Computed values

| formula | space group | observed | method | remark | top optical phonon [cm-1] |
|---|---|---|---|---|---|
| Ta3S2 | Aem2 | - | r²SCAN | without LO-TO splitting | 393 |
| CaCo2Si2 | I4/mmm | - | r²SCAN | without LO-TO splitting | 402 |
| 4H-SiC | P63mc | SiC (3C (zinc blende), F-43m): highest zone-centre phonon 797.5 cm⁻¹ (292 K, FTIR reflectance) | r²SCAN | without LO-TO splitting | 929 |
| Sr2CaIrO6 | I4/m | - | r²SCAN | has imaginary modes; without LO-TO splitting | 772 |
| FeRhTeO6 | P42nm | - | r2SCAN+U | without LO-TO splitting | 751 |
| Pb3Zn3WO6(PO4)2 | P321 | - | r²SCAN | without LO-TO splitting | 1068 |
| barium cuprate (BaCuO2) | Cmcm | - | r²SCAN | without LO-TO splitting | 536 |
| MnGeOSe | P4/nmm | - | r2SCAN+rVV10 | has imaginary modes; without LO-TO splitting | 833 |
| white tin (elemental tin) | - | highest zone-centre phonon 125.1 cm⁻¹ (beta-Sn, body-centred tetragonal, 300 K, Raman scattering) | r²SCAN | without LO-TO splitting | 123 |
| SrAlGeF | P4/nmm | - | r²SCAN | without LO-TO splitting | 351 |
| divanadium pentoxide (V2O5) | P21/c | V2O5 (layered V2O5 (PDF 41-1426), Pmmn): highest zone-centre phonon 996 cm⁻¹ (powder, operando Raman spectroscopy) | r2SCAN+rVV10 | without LO-TO splitting | 1038 |
| Ca2MnCrN4 | Pmmn | - | r2SCAN+U | has imaginary modes; without LO-TO splitting | 889 |